Compound  Space group  Case  Functional  Remark  Result  observed
Ge1 Ti2  I4/mmm  -  HISS  -  near-Fermi-level density of states (DOS, window half-width ≈ 0.2 eV) 0.711 states/eV per atom  -
Sr2CaSbBr3  P4/mmm  neutral Ca-on-Sr antisite, 28-atom cell, from the pure elements  MACE-MPA-0 (machine-learned potential)  -  E_form 0.14 eV  -
Cu2 In1 Sn1 (001) surface  Pmmn  14.3 Å film  GGA-PBEsol  -  near-Fermi-level density of states (DOS, window half-width ≈ 0.2 eV) 0.380 states/eV per atom  -
Sr2ZrTaO6  P-1  neutral O vacancy (site 1 of 3), 30-atom cell, from the pure elements  r2SCAN meta-GGA  -  E_form 6.86 eV  -
C1 Ge1 Si2  Pmm2  Sn incorporated on the Si sublattice (site 6 of 6), 1 in 24  r2SCAN+rVV10  -  substitution energy E_sub 1.35 eV  -
MnNi3Ga2  P-3m1  -  HSE06 hybrid DFT  doubtful: it includes the strain energy of another functional's geometry  E_f -0.41 eV/atom  -
Ag1 Ru1 Sc1 Zr1 (110) surface  P4mm  9.0 Å film  DFT-LDA  -  work function φ 4.13 eV  -
wurtzite lithium bromide (101̄0) surface  P6₃mc  10.7 Å film  r2SCAN+rVV10  doubtful: it includes the strain energy of another functional's geometry  surface energy σ 0.27 J/m^2  -
Ge1 In4 S3 (100) surface  Pmmn  5.5 Å film  HSE06 hybrid DFT  doubtful: this k-mesh is coarse for a metal  electron affinity 3.80 eV  -
Cd3 Mg3 O8 Zn2  Amm2  neutral Mg-on-Cd antisite (site 1 of 2), 32-atom cell, from the pure elements  MACE-MPA-0 (machine-learned potential)  -  E_form -3.46 eV  -
Al3 Pd1 Rh2 Zr3  P6̄2m  -  GGA-PBEsol  without LO-TO splitting  highest-frequency Γ mode without LO–TO splitting 331 cm^-1  -
Al3 Au1 Pt2 Zr3 (101̄0) surface  P6̄2m  5.9 Å film  GGA-PBEsol  -  near-Fermi-level density of states (DOS, window half-width ≈ 0.2 eV) 0.713 states/eV per atom  -
B2 PdCu  Pm3̄m  Nb incorporated on the Pd sublattice, 1 in 16  r2SCAN+D3(BJ)  -  substitution energy E_sub -0.08 eV  -
paramelaconite (Cu₄O₃)  -  -  r2SCAN+D3(BJ)-ATM  -  near-Fermi-level density of states (DOS, window half-width ≈ 0.4 eV) 0.164 states/eV per atom; near-EF spin polarization -9.09 %; maximum spin magnetic moment on a single atom 0.628 μB  ordered moment = 0.46 μB (single crystal, for Cu, single-crystal neutron diffraction)
Ca1 Ni1 Sb2 (100) surface  P4/nmm  10.8 Å film  HISS  -  calculated energy gap 0.00 eV  -
Al1 As1 Ga2 Se3  Cm  -  WC  doubtful: it includes the strain energy of another functional's geometry  E_f -0.55 eV/atom  -
Na2TlPO4  I-42m  F substituting for O, 1 in 16  r2SCAN+D4  doubtful: it includes the strain energy of another functional's geometry  substitution energy E_sub 1.84 eV  -
Mg1 Ni4 Ti1  F4̄3m  neutral Ni-on-Ti antisite, 24-atom cell  HSE06 hybrid DFT  -  near-Fermi-level density of states (DOS, window half-width ≈ 0.4 eV) 0.622 states/eV per atom  -
Ga6 Hf1 Nb4 Ti1  C2/m  -  r2SCAN meta-GGA  -  near-Fermi-level density of states (DOS, window half-width ≈ 0.4 eV) 0.442 states/eV per atom; alloy formation enthalpy from the Cmmm parent compounds TiNb₂Ga₃ and HfNb₂Ga₃ 6.855 meV atom⁻¹  -
ordered Cd₀.₇₅Zn₀.₂₅S  Pm  neutral Cd vacancy (site 2 of 6), 32-atom cell, from the pure elements  r2SCAN+D4  doubtful: it includes the strain energy of another functional's geometry  E_form 4.51 eV  -
B1 Pt2  P6₃/mmc  vanadium incorporated on the Pt sublattice, 1 in 16  GGA-PBEsol  -  lattice parameter along the a axis 2.910 Å; c lattice constant 10.27 Å; ⟨d⟩ from the doped site to its 3 NNs 2.378 Å; atomic volume change ΔΩ/Ω0 -0.034 %  -
Hg2 Te3 Zn1 (010) surface  Cc  6.8 Å film  r2SCAN meta-GGA  -  ionization potential (IP) 5.17 eV  -
Al4 As1 Ga2 N5  Cm  -  r2SCAN+rVV10+SOC  -  near-Fermi-level density of states (DOS, window half-width ≈ 0.4 eV) 0.032 states/eV per atom  -
SnSiTe3  P-1  -  HSE06 hybrid DFT  -  calculated largest energy gap near the Fermi level 0.370 eV; calculated HOMO-LUMO energy gap ΔEHL 0.370 eV  -
Ca1 Sc1 Zn4  F4̄3m  Al incorporated on the Zn sublattice, 1 in 16  r2SCAN-L  doubtful: it includes the strain energy of another functional's geometry  substitution energy E_sub -0.23 eV  -
Ti5Se4  I4/m  -  TM  doubtful: it includes the strain energy of another functional's geometry  E_f -1.14 eV/atom  -
Pb2 S3 Sn1 (010) surface  Imm2  8.8 Å film  HSE06 hybrid DFT  -  electron affinity 3.13 eV  -
vanadium digermanide (100) surface  I4/mmm  9.7 Å film  HSE06 hybrid DFT  doubtful: it includes the strain energy of another functional's geometry  surface energy σ 1.91 J/m^2  -
Mg4 Zn3 (101̄1) surface  P6₃/m  7.7 Å film  r2SCAN meta-GGA  -  near-Fermi-level density of states (DOS, window half-width ≈ 0.2 eV) 0.318 states/eV per atom  -
Cr1 Ir2 Rh1  P4/mmm  -  r2SCAN meta-GGA  -  near-Fermi-level density of states (DOS, window half-width ≈ 0.4 eV) 0.784 states/eV per atom; near-EF spin polarization 31.54 %; maximum spin magnetic moment on a single atom 2.449 μB  -
RuTlOCl4  C2/m  sheet, 2 layers  r2SCAN+rVV10  -  calculated energy gap 0.00 eV  -
Ir2 Si3 Ti3  Cmcm  -  HISS  -  near-Fermi-level density of states (DOS, window half-width ≈ 0.4 eV) 0.416 states/eV per atom  -